Computed values

Cu$_{2}$CdSiSe$_{2}$Te$_{2}$ (space group C2, No. 5), -2% uniaxial strain along [001] by PET-OMAD-S (machine-learned potential) -> volume per atom 24.4 Å^3/atom
NiAs-type BaO (space group P63/mmc) by CHGNet 0.3.0+D3(BJ) (machine-learned potential) -> volume per atom 21.1 Å^3/atom
Co$_{4}$Fe$_{3}$Ni (space group P-4m2, No. 115), at 6 GPa by MACE-MPA-0 (machine-learned potential) -> volume per atom 11.0 Å^3/atom
Zr4RhCo3 (space group P4/mmm) by MACE-MPA-0 (machine-learned potential) -> volume per atom 16.7 Å^3/atom
titanium digermanide (TiGe$_{2}$) (space group I4/mmm, No. 139) by r²SCAN -> volume per atom 16.1 Å^3/atom [experiment: TiGe2 (Fddd): volume = 15.97 Å³/atom (diffraction)]
Ni$_{3}$In (space group I4/mmm, No. 139) by PET-OMat-S (machine-learned potential) -> volume per atom 13.0 Å^3/atom
RuTi$_{2}$NbN$_{4}$ (space group R3m, No. 160) by PBEsol -> volume per atom 9.8 Å^3/atom
P$_{4}$SO$_{6}$ (space group P2$_{1}$/c, No. 14) by PET-OMat-S+D3(BJ) (machine-learned potential) -> volume per atom 16.1 Å^3/atom